InFeO3 (P63/mmc): calculated and measured properties

Lattice constant c
- lab: 12.175 Å (296 K, diffraction)
- calculated, LDA: 11.77 Å
- calculated, GGA-PBEsol: 11.81 Å

Volume
- lab: 11.67 Å³/atom (296 K, diffraction)
- calculated, PET-OMat-S (machine-learned potential): 12.3 Å³/atom
- calculated, GGA-PBEsol: 11.18 Å³/atom
- calculated, LDA: 10.83 Å³/atom

Lattice constant a
- lab: 3.327 Å (296 K, diffraction)
- lab: 3.326 Å (298 K, synchrotron X-ray powder diffraction)
- calculated, LDA: 3.259 Å
- calculated, GGA-PBEsol: 3.306 Å